Simulation summary

| Formula | Symmetry | System | Theory | Remark | Result | observed |
|---|---|---|---|---|---|---|
| aluminium niobate (AlNbO4) | F-43m | P = 4 GPa | HSE06 | - | calculated minimum direct band gap 6.638 eV | - |
| Ge1 H6 K2 O6 | R-3 | - | mBJ | - | calculated bandgap energy 7.01 eV | - |
| Sn4O5 | I4/m | - | r2SCAN | - | minimum optical phonon frequency ω_min at the Γ point (imaginary modes negative) -321.9 cm⁻¹ | - |
| Sn4SiGe5 | Imm2 | - | r2SCAN+rVV10 | - | enthalpy of formation 0.07 eV/atom | - |
| Ga1 O8 V3 | Cm | under uniaxial strain of -1.2% in the [010] direction | r2SCAN | - | minimum optical phonon frequency ω_min at the Γ point (imaginary modes negative) 70.34 cm⁻¹ | - |
| nickel titanium (TiNi) | P4/nmm | - | MS-B86bl | - | enthalpy of formation -0.29 eV/atom | TiNi (B2, Pm-3m): formation enthalpy -67.7 kJ/mol, or -0.351 eV/atom (298.15 K, calorimetry) |
| Cu2 Ge1 Ti1 | P4/mmm | - | PBEsol | - | minimum optical phonon frequency ω_min at the Γ point (imaginary modes negative) 126.2 cm⁻¹; 300 K lattice-scattering resistivity in the basal plane 20.68 μΩ cm; ρ_ph(300 K) along c 24.89 μΩ cm; λ 0.317; mean free path l_e of conduction electrons at 300 K 5.811 nm | - |
| ruthenium diboride (RuB2) | Pmmn | biaxial ε_∥ = +1%, (010) plane | PBEsol | - | λ 0.411; mean free path l_e of conduction electrons at 300 K 7.379 nm | unstrained RuB2 (Pmmn): electron–phonon coupling constant 0.45 (polycrystal, by McMillan's formula, McMillan formula) |
| Ag1 Ca2 I1 O6 | R3 | under uniaxial strain of +1.5% in the [1-100] direction | evGW0@r2SCAN | - | calculated minimum direct band gap 3.882 eV | - |
| Ag1 Cu6 Pt1 | P4/mmm | - | AM05 | - | average volume per atom 12.5 Å³/atom | - |
| CS2 | Cmce | at 6 GPa | rVV10 | without LO-TO splitting | ω_max(Γ) 1512 cm⁻¹ | CS2 (Cmce) at ambient pressure: highest zone-centre phonon 1530 cm⁻¹ (ATR infrared) |
| Co5 Rh4 Ru1 | P4/mmm | - | r2SCAN+rVV10 | - | average volume per atom 12.9 Å³/atom | - |
| Co2FeSi | Fm-3m | - | PBEsol | - | enthalpy of formation -0.39 eV/atom | formation enthalpy -0.398 eV/atom (powder, 298 K, high-temperature direct synthesis calorimetry) |
| P1 Pb1 Sr1 | P4/nmm | - | PBEsol+D3(BJ) | - | DOS near E_F (about ±0.2 eV) 0.269 states/eV per atom | - |
| HfTiSe4 | C2/c | - | rVV10 | - | calculated bandgap energy 0.00 eV | - |
| tantalum hemicarbide (Ta2C) | Pnnm | - | LDA+SOC | - | DOS near E_F (about ±0.2 eV) 0.280 states/eV per atom | - |
| C2 Hf1 Nb2 | Immm | - | MACE-MPA-0 (machine-learned potential) | - | average volume per atom 14.0 Å³/atom | - |
| ordered Ga0.2Al0.8As0.2Sb0.8 | R3m | biaxial ε_∥ = -3%, (0001) plane | PBEsol | without LO-TO splitting | ω_max(Γ) 361 cm⁻¹ | - |
| Fe1 Lu1 O6 Sr2 | Fm-3m | - | vdW-DF-cx | not the ground state; doubtful: it includes the strain energy of another functional's geometry | enthalpy of formation -2.81 eV/atom | - |
| lanthanum oxytelluride (La2O2Te) | I4/mmm | - | PBEsol | - | c33 104.6 GPa; c44 23.56 GPa; VRH Poisson's ratio 0.286; aggregate compressional wave velocity V_P 4.275 km/s; polycrystalline transverse sound velocity 2.341 km/s; Debye temperature (elastic) 279.1 K | - |
| Ta2Si | I4/mcm | +2.4% biaxial strain in the (110) plane | PBEsol | - | average volume per atom 16.3 Å³/atom | - |
| Ga2 In1 Ti1 | P4/mmm | - | LDA | - | minimum optical phonon frequency ω_min at the Γ point (imaginary modes negative) 112.1 cm⁻¹ | - |
| AgCu5 | P-62m | - | PBEsol | - | DOS near E_F (about ±0.2 eV) 0.318 states/eV per atom; G_H 50.91 GPa; VRH-averaged elastic modulus E 137.7 GPa; c11 225.7 GPa; c12 134.4 GPa; c13 103.1 GPa | - |
| Cs2Mg2PAs | P4mm | - | PET-MAD-S 1.6 (machine-learned potential) | - | B_0 22 GPa | - |